First-principles data

With HSE06 hybrid DFT, we obtain for ScTaO₄ (scandium tantalate) (C2/c, No. 15) (-1.2% biaxial strain parallel to (001)) a calculated band gap of 5.5 eV.

With r2SCAN meta-GGA, we obtain for CoGe₂ (cobalt digermanide) (Cmce, No. 64) (-0.75% biaxial strain parallel to (001)) a longest distance from Ge to its first shell of neighbours of 2.998 Å and a strain normal to the (001) plane of 0.485 %.

Calculations on Ag2ZnI4 (P-42m) with GFN1-xTB (tight binding) yield a hole mass (harmonic mean over directions) of 0.898 m_e, a shear modulus (Hill average) of 7.09 GPa, a Young's modulus (Hill average) of 18.46 GPa, an elastic constant C11 of 21.22 GPa and an elastic constant C12 of 10.79 GPa.

Calculations on P₈Se₃S (Cm, No. 8) with rVV10 yield a volume of 22 Å³/atom.

In the lab, Ni2SiO4 (Fd-3m) shows a formation enthalpy of -328 kcal/mol, or -2.03 eV/atom (spinel, 298 K). With r2SCAN+rVV10, we obtain for nickel orthosilicate spinel a formation energy of -2.0 eV/atom.

With HSE06 hybrid DFT, we obtain for Zr₄RuAlN₂ (P6̄m2, No. 187) a calculated band gap of 0.0 eV.

Calculations on ZnGeO₃ (zinc metagermanate) (Amm2, No. 38) (+2.4% axial strain along [010] at fixed cross-section) with DFT (PBEsol) yield a static dielectric constant of 7.

With HSE06 hybrid DFT, we obtain for RbBC (P6₃/mmc, No. 194) a calculated smallest direct gap of 1.130 eV.

With r2SCAN meta-GGA, we obtain for LaPdNiP₂ (I4̄m2, No. 119) a phonon-limited resistivity at 300 K of 36 μΩ cm.

With r2SCAN+D3(BJ), we obtain for Zr₂SnPtSe₈ (P3m1, No. 156) (+3% biaxial strain parallel to (0001), zero out-of-plane strain) (remark: without LO-TO splitting) a highest zone-center phonon frequency of 249 cm-1.

With DFT (PBEsol), we obtain for Mg3CdSe2Te2 (R3m) a formation energy of -0.9 eV/atom.

Calculations on MgLa₂HfO₆ (R3̄, No. 148) with DFT (PBEsol) yield a mean electron effective mass of 2.40 m_e.

With HLE17, we obtain for GeBi₂Se₄ (R3̄m, No. 166) (at 1.5 gigapascals) a calculated smallest direct gap of 0.873 eV.

Experiment gives PbS (Fm-3m) a band gap of 0.41 eV (bulk). Calculations on PbS (P21/m) with r2SCAN meta-GGA yield a calculated band gap of 1.1 eV.

With r2SCAN meta-GGA, we obtain for PdAuAgSn₂ (P3m1, No. 156) a calculated band gap of 0.0 eV.

Experiment gives BP (F-43m) a smallest direct gap of 4.25 eV (film, photo- and electroreflectance). With HSE06 hybrid DFT, we obtain for zinc-blende BP (F-43m) (+1% uniaxial strain along [110]) a calculated smallest direct gap of 4.211 eV.